{"formula": "TiSiS4", "sg": "I41/amd", "xc": "r2SCAN meta-GGA", "remark": "doubtful", "static permittivity": 21.0}
{"formula": "In2O3", "sg": "C2/m", "observed": "In2O3 (cubic bixbyite, Ia-3): highest zone-centre phonon = 628 cm⁻¹ (powder, 300 K, Raman scattering)", "xc": "GGA-PBEsol", "remark": "without LO-TO splitting", "top optical phonon [cm⁻¹]": 624}
{"formula": "Br4 Cs1 H2 Rb1", "sg": "I422, No. 97", "xc": "GGA-PBEsol", "shear modulus (Hill average) [GPa]": 5.27, "Young's modulus (Hill average) [GPa]": 13.69, "elastic constant C11 [GPa]": 18.57, "elastic constant C12 [GPa]": 11.03, "elastic constant C13 [GPa]": 7.48}
{"formula": "YInCO", "sg": "P63mc", "xc": "MACE-MPA-0+D3(BJ) (machine-learned potential)", "lowest optical phonon at the zone centre (negative if imaginary) [cm⁻¹]": 47.66}
{"formula": "Br5 Li2 Na1 Tl2", "sg": "Cm, No. 8", "xc": "PET-MAD-S 1.6 (machine-learned potential)", "elastic Debye temperature [K]": 136.0}
{"formula": "Ga2 Na2 O1 Se3", "sg": "C2, No. 5", "xc": "HISS", "remark": "without LO-TO splitting", "top optical phonon [cm⁻¹]": 662}
{"formula": "C2 Nb1 Ta1 Ti2", "sg": "P3m1, No. 156", "xc": "r2SCAN-L", "remark": "doubtful: it includes the strain energy of another functional's geometry", "energy of formation [eV per atom]": -0.65}
{"formula": "O4 V1 Y1", "sg": "P4/nbm, No. 125", "xc": "PET-OMat-S (machine-learned potential)", "energy relative to the I41/amd structure [meV/atom]": 87.65}
{"formula": "Na1 Te2 Tl1", "sg": "R-3m, No. 166", "xc": "revTPSS", "density of states within about 0.2 eV of the Fermi level [states/eV per atom]": 0.477, "mean Fermi velocity [10⁵ m/s]": 3.367}
{"formula": "Ni1 Ru2 Sc3", "sg": "Cmmm, No. 65", "xc": "r2SCAN meta-GGA", "electron-phonon coupling constant λ": 0.156, "electrons' mean free path at 300 K [nm]": 19.18}
{"formula": "BiIn2ScTe6", "sg": "Cm", "xc": "HSE06+D3(BJ)", "theoretical band gap [eV]": 0.38}
{"formula": "Sb3 Se2", "sg": "R-3m, No. 166", "xc": "DFT-LDA", "energy of formation [eV per atom]": -0.12}
{"formula": "Hf3 S8 Sr2", "sg": "C2/m, No. 12", "xc": "HLE16", "hole mass (harmonic mean over directions) [m_e]": 2.082}
{"formula": "Al2 O3", "sg": "R-3, No. 148", "observed": "Al2 O3 (R-3c): volume = 8.53 Å³/atom (diffraction)", "xc": "GGA-PBEsol", "volume [Å³ per atom]": 9.0}
{"formula": "WC-type MoP", "case": "+1.5% biaxial strain parallel to (0001), zero out-of-plane strain", "xc": "GGA-PBEsol", "density of states within about 0.2 eV of the Fermi level [states/eV per atom]": 0.423, "mean Fermi velocity [10⁵ m/s]": 5.840, "Drude plasma energy (mean over directions) [eV]": 5.359, "Drude plasma energy (in the basal plane) [eV]": 5.100, "Drude plasma energy (along c) [eV]": 5.843, "resistivity times mean free path, ρλ (mean over directions) [10⁻¹⁶ Ω m²]": 11.22}
{"formula": "Cu1 Hf1 Sc2", "sg": "P4/mmm, No. 123", "case": "uniaxial ε_[001] = +1%, ε⊥ = 0", "xc": "MACE-MPA-0 (machine-learned potential)", "remark": "without LO-TO splitting", "top optical phonon [cm⁻¹]": 168}
{"formula": "Al1 W2", "sg": "I4/mcm, No. 140", "xc": "optB88-vdW", "elastic constant C33 [GPa]": 370.9, "elastic constant C44 [GPa]": 111.5, "Poisson's ratio (Hill average)": 0.307, "longitudinal speed of sound in a polycrystal [km/s]": 5.047, "transverse speed of sound in a polycrystal [km/s]": 2.664, "elastic Debye temperature [K]": 355.8}
{"formula": "In2 Li2 S3 Se1", "sg": "C2, No. 5", "xc": "optB88-vdW", "mean electron mass [electron masses]": 0.28}
{"formula": "MgGa2SeSTe2", "sg": "P1", "xc": "MACE-MPA-0 (machine-learned potential)", "energy of formation [eV per atom]": -0.66}
{"formula": "Ca1 O8 Ti1 V2", "sg": "I-4m2, No. 119", "xc": "GGA-PBEsol", "elastic Debye temperature [K]": 488.3}
{"formula": "Cu2 Sb1", "sg": "P6_3/mmc, No. 194", "observed": "Cu2 Sb1 (P4/nmm): formation enthalpy = -12 kJ/mol (thermochemical compilation)", "xc": "GGA-PBEsol", "energy of formation [eV per atom]": 0.15}
{"formula": "ScCoFeGe2", "sg": "F222", "xc": "r2SCAN meta-GGA", "theoretical band gap [eV]": 0.00}
{"formula": "Mo1 N3 Ta1 W1", "sg": "R3, No. 146", "xc": "PBEsol+DMFT", "largest lasting moment of a d shell in the paramagnet [μB]": 0.117, "largest instantaneous moment of a d shell [μB]": 1.684, "mass enhancement of the quasiparticles": 1.059}
{"formula": "Al3 Au1 Ru2", "sg": "Cmmm, No. 65", "xc": "GGA-PBEsol", "volume [Å³ per atom]": 13.8}